Calculated properties

| crystal | symmetry | theory | result | measured |
|---|---|---|---|---|
| TiPtSi | Pnma | DFT-r2SCAN | a-axis length 6.356 Å; lattice parameter b 3.795 Å; length of lattice vector c 7.350 Å; ρ 10.15 g/cm³; average distance from each atom to its closest neighbor 2.470 Å | a = 6.335, b = 3.801, c = 7.336 Å (powder XRD, on the paper's own axes) |
| tetragonal HfZr$_3$Pt$_2$ | P4mm | HISS | calculated band gap 0.00 eV | - |